Within DFT (PBE), the (001) facet of Zintl phase NaTl (5.8 Å film) is found to have a work function Φ of 2.9 eV.

Within r2SCAN+SOC, Ti substituting for Zr in HfZr3C4 (space group Pm-3m) (1 in 12) is found to have a mean density of states in a window of roughly ±0.4 eV centred on E_F of 0.131 states/eV per atom.

Be8Cu2MgCd (space group P-4m2) was studied in DFT (PBE), where its mean density of states in a window of roughly ±0.4 eV centred on E_F equals 0.177 states/eV per atom.

Within DFT (PBEsol), the (100) facet of TiW2 (space group Fmmm) (6.3 Å film) is found to have an E_surf of 3.5 J/m^2.

A Nb dopant on a Hf site (Nb_{Hf}) in HfZrGeTiO8 (space group I-4) (1 in 4) was studied in SevenNet-0 (machine-learned potential), where its energy of substitution equals 3.3 eV.

Within DFT (PBE), the (110) surface of HfSiO4 (space group F-43m) (5.8 Å film) is found to have an electron affinity (EA) of 3.1 eV.

Within MACE-MPA-0+D3(BJ) (machine-learned potential), Al6Sb4AsP (space group C222) is found to have an E_form of -0.2 eV atom⁻¹.

Within HSE06 hybrid DFT, a 2D slab of NiPS4 (space group C2/m) (1 layer) is found to have a net spin moment of 0.2 μB/atom.

A (001) film of AuCu5 (about 13 Å thick ({111} on the underlying cubic axes), with Ni for the outermost Cu) was studied in r2SCAN meta-GGA (remark: doubtful), where its work function Φ equals 4.6 eV.

The (100) facet of In3P2Sb (space group Imm2) (8.7 Å film) was studied in HSE06 hybrid DFT, where its ionization energy equals 5.4 eV.

Within DFT-LDA, Sb substituting for Si in Co3NiSi8 (space group Pm-3m) (1 in 16) is found to have an a-axis length of 5.354 Å, a mean dopant-site bond length (CN = 4) of 2.395 Å and a ΔV_atom/V_atom of 3.370 %.

Within SevenNet-l3i5 (machine-learned potential), the (110) facet of cubic BP (8.0 Å film) is found to have an E_surf of 1.6 J/m^2.

The (111) facet of vacancy-ordered double perovskite Rb2PdCl6 (space group Fm-3m) (5.7 Å film) was studied in DFT (PBEsol), where its E_surf equals 0.1 J/m^2.

NiCu2Al (space group F-43m) was studied in SevenNet-0 (machine-learned potential), where its E_form equals -0.3 eV atom⁻¹.

A neutral missing Pt atom (v_{Pt}) in a sheet of PtSe2 (36-atom cell) was studied in DFT (PBEsol), where its geometric thickness (center to center of the outermost atoms) equals 3.612 Å, its mean radial displacement of the defect's first coordination shell (positive outward) equals -0.107 Å and its largest displacement of a host atom equals 0.626 Å.

Within MACE-MPA-0 (machine-learned potential), Ga4Al2P3Sb2As (space group Cm) is found to have a bulk modulus of 70 GPa.

A Zn dopant on a Ga site (Zn_{Ga}) (next to 3 As and 1 Sb) in Ga3AsSb2 (space group P3m1) (1 in 12) was studied in DFT (PBE), where its mean density of states in a window of roughly ±0.4 eV centred on E_F equals 0.139 states/eV per atom.

Experimentally, undoped In2Ge2O7 (C2/m) has a band gap of 4.43 eV. Within DFT-LDA, a neutral missing In atom (v_{In}) in In2Ge2O7 (space group Fd-3m) (44-atom cell) (remark: doubtful) is found to have a calculated largest energy gap near the Fermi level of 1.968 eV.

Within TPSS, a neutral missing Ga atom (v_{Ga}) in a sheet of InGaSe2 (32-atom cell) is found to have a work function Φ of 5.7 eV.

Within DFT (PBEsol), SnSi3O8 (space group C2) (remark: doubtful) is found to have a m_h* (harmonic average over directions) of 4.048 m0.

A neutral missing Hf atom (v_{Hf}) (site 1 of 2) in Hf3TiC4 (space group R-3m) (32-atom cell) was studied in DFT (PBE), where its mean density of states in a window of roughly ±0.4 eV centred on E_F equals 0.296 states/eV per atom.

Within DFT-LDA, Fe3Ni (space group Fm-3m) (remark: doubtful: it includes the strain energy of another functional's geometry) is found to have an alloy formation energy referenced to the Im-3m phases of iron and nickel of 57.51 meV/atom.

Experiment gives Ge (Fd-3m) a surface energy of 1.06 J/m² ({111} implied). The (0001) facet of hcp Ge (7.5 Å film) was studied in PET-OMat-S (machine-learned potential), where its E_surf equals 0.4 J/m^2.

When SrFeO3 (Pm-3m) is measured, the saturation moment per atom is 0.7 μB (in a saturating field, 4 K, pulsed-field magnetization along [111]). cubic SrFeO3 was studied in r2SCAN meta-GGA, where its net spin moment equals 0.8 μB/atom.